According to DFT-HSE06, matlockite-type BiOBr has a calculated smallest direct gap of 3.42 eV and a calculated Eg (with SOC) of 2.77 eV. When it is measured, the smallest direct gap is 3.0 eV (293 K, optical absorption) and the optical gap is 2.64 eV (tetragonal matlockite).

At the DFT-HSE06 level, Cs2Ni(NO3)4 [P-1] shows a calculated smallest direct gap of 4.97 eV and a calculated Eg (with SOC) of 4.94 eV.

At the DFT-HSE06 level, ordered Hg0.5Zn0.5S [R3m] shows a calculated smallest direct gap of 1.39 eV and a calculated Eg (with SOC) of 1.38 eV.

At the DFT-HSE06 level, Mg3NF3 [Pm-3m] shows a calculated smallest direct gap of 5.33 eV, a theoretical density of 3.20 g/cm³ and an energy above the lowest-energy combination of other phases of -11 meV/atom. In the lab, it shows a density of 3.18 g/cm³ (cubic, X-ray density, powder X-ray diffraction).

At the DFT-HSE06 level, RbCuO (rubidium copper oxide) [I4/mmm] shows a calculated smallest direct gap of 2.69 eV, a calculated Eg (with SOC) of 2.67 eV, a theoretical density of 4.09 g/cm³ and an energy above the lowest-energy combination of other phases of -57 meV/atom.

At the DFT-HSE06 level, double perovskite Ca2InOsO6 shows a calculated smallest direct gap of 2.42 eV.

According to DFT-HSE06, MgZrN2 [I41/amd] has a calculated smallest direct gap of 1.59 eV.

At the HSE06+D3 level, ThTe2Br2 [C2/m] shows a calculated smallest direct gap of 0.85 eV, a calculated Eg (with SOC) of 0.55 eV, a theoretical density of 6.49 g/cm³ and an energy above the lowest-energy combination of other phases of 39 meV/atom.

According to DFT-HSE06, Ag2ZnSiS4 [Pc] has a calculated smallest direct gap of 3.04 eV, a theoretical density of 4.29 g/cm³ and an energy above the lowest-energy combination of other phases of -20 meV/atom. Experiment gives Ag2ZnSiS4 (Pc) a band gap of 3.28 eV (monoclinic, direct) and a density of 4.366 g/cm³ (monoclinic, calculated from X-ray cell).

At the DFT-HSE06 level, KZnPO4 [P21] shows a calculated smallest direct gap of 5.63 eV.

According to HSE06+D3, Ag2ZnSiTe4 [I-42m] has a calculated smallest direct gap of 1.10 eV, a calculated Eg (with SOC) of 0.86 eV, a theoretical density of 5.97 g/cm³ and an energy above the lowest-energy combination of other phases of 37 meV/atom.

At the r2SCANh level, AgSbSe [Pnma] shows a calculated smallest direct gap of 0.65 eV, a theoretical density of 5.80 g/cm³ and an energy above the lowest-energy combination of other phases of 16 meV/atom.

According to DFT-HSE06, Sr2ZnP2 (strontium zinc phosphide) [Cmc21] has a calculated smallest direct gap of 1.58 eV and a calculated Eg (with SOC) of 1.54 eV.

According to HSE06+D3, Cu2InBSe4 [I-4] has a calculated smallest direct gap of 1.94 eV, a calculated Eg (with SOC) of 1.84 eV, a theoretical density of 5.93 g/cm³ and an energy above the lowest-energy combination of other phases of 24 meV/atom.

At the r2SCAN+U level, Sc3MoO6 (scandium molybdenum oxide) [R-3] shows a calculated smallest direct gap of 3.07 eV.

At the HSEsol level, CsNdO2 [P63/mmc] (remark: 4f levels left out) shows a calculated smallest direct gap of 4.23 eV and a calculated Eg (with SOC) of 4.10 eV.

At the DFT-HSE06 level, Ca3MoO6 [R-3] shows a calculated smallest direct gap of 4.03 eV.

According to DFT-HSE06, RaCu2GeS4 [P3121] has a calculated smallest direct gap of 2.39 eV, a calculated Eg (with SOC) of 2.37 eV, a theoretical density of 5.09 g/cm³ and an energy above the lowest-energy combination of other phases of -13 meV/atom.

At the DFT-HSE06 level, AsPO5 [P212121] shows a calculated smallest direct gap of 4.57 eV and a calculated Eg (with SOC) of 4.54 eV.

According to DFT-HSE06, CaFe2I8 (calcium iron iodide) [P-3m1] has a calculated smallest direct gap of 2.25 eV and a calculated Eg (with SOC) of 2.04 eV.

At the DFT-HSE06 level, KNaZnP2O7 [P21/c] shows a calculated smallest direct gap of 6.38 eV.

At the DFT-HSE06 level, cubic Sc2O3 [Ia-3] shows a calculated smallest direct gap of 5.70 eV. Experiment gives Sc2O3 (Ia-3) a band gap of 5.9 eV (single crystal).

At the r2SCANh level, Zn12ZrGe5O24 [P1] shows a calculated smallest direct gap of 3.75 eV, a calculated Eg (with SOC) of 3.75 eV, a theoretical density of 4.79 g/cm³ and an energy above the lowest-energy combination of other phases of 39 meV/atom.

At the r2SCAN+U level, orthorhombic Al2Mo3O12 shows a calculated smallest direct gap of 4.30 eV.

According to r2SCAN+U, Sc2V4O9 [C2/c] has a calculated smallest direct gap of 1.16 eV.

According to DFT-HSE06, RbNbO3 [P-1] has a calculated smallest direct gap of 5.07 eV and a calculated Eg (with SOC) of 5.07 eV.

At the DFT-HSE06 level, Ge3TeS2 [P3m1] shows a calculated smallest direct gap of 0.79 eV.

According to HSE06+D3, Na2CdGe2Se6 [Cc] has a calculated smallest direct gap of 2.48 eV, a calculated Eg (with SOC) of 2.39 eV, a theoretical density of 4.52 g/cm³ and an energy above the lowest-energy combination of other phases of 7 meV/atom.

At the DFT-HSE06 level, AgIn2PSe2 [I-4m2] shows a calculated smallest direct gap of 0.86 eV.

According to DFT-HSE06, LiCaN (lithium calcium nitride) [P42/mmc] has a calculated smallest direct gap of 2.48 eV, a theoretical density of 2.22 g/cm³ and an energy above the lowest-energy combination of other phases of 11 meV/atom.

At the DFT-HSE06 level, CsYMo2O8 (cesium yttrium molybdenum oxide) [P2/c] shows a calculated smallest direct gap of 5.03 eV.

At the DFT-HSE06 level, YAB (YAl3(BO3)4) [R32] shows a calculated smallest direct gap of 7.42 eV. Experimentally, it has an optical gap of 7.5 eV (ultraviolet transmission cutoff).